DFT results

- CdZnSeTe (space group I-4m2): PBE energy relative to the Pmm2 order 3.923 meV/atom
- A-type Y2O3 (space group P-3m1): GW (G0W0 from PBE) calculated smallest direct gap 6.031 eV; vs experiment: Y2O3 (Ia-3): band gap 5.6 eV (approximate)
- CuAl2-type chromium diantimonide (space group I4/mcm), ferromagnetic (001) planes stacked antiferromagnetically: PBE calculated band gap 0.00 eV; vs experiment: CrSb2 (marcasite, Pnnm): band gap 0.07 eV
- CoAgNi (space group P3m1), -2.25% uniaxial strain along [0001]: EAM (force field) energy relative to the unstrained cell 3.697 meV/atom, uniaxial stress, positive in tension -3.933 GPa
- SnGeS2Te2 (space group Pm), at 6 GPa: r²SCAN+D3(BJ) density of states within about 0.2 eV of the Fermi level 0.417 states/eV per atom
- Sn4S4Te3Se, atomically thin sheet: PBEsol (remark: doubtful) work function 5.52 eV
- Sc2CuO4 (space group R3m): LDA net moment 0.00 μB/atom
- Fe2PS5 (space group Imma): PBEsol energy of formation -0.18 eV/atom
- ordered BeTe0.25S1.75 (space group F-43m): MACE-MPA-0 (machine-learned potential) energy of formation -0.47 eV/atom
- Th2Zn (space group I4/mcm): LDA density of states within about 0.2 eV of the Fermi level 1.179 states/eV per atom
- ZrCo6Ge3Si3 (space group P-6m2), ε_biax = +1.6% in the (0001) plane: SevenNet-0 (machine-learned potential) energy relative to the unstrained cell 5.871 meV/atom, mean in-plane stress, positive in tension 4.378 GPa
- Al2PSb (space group R3m), at 6 GPa: r2SCAN volume 23.0 Å³/atom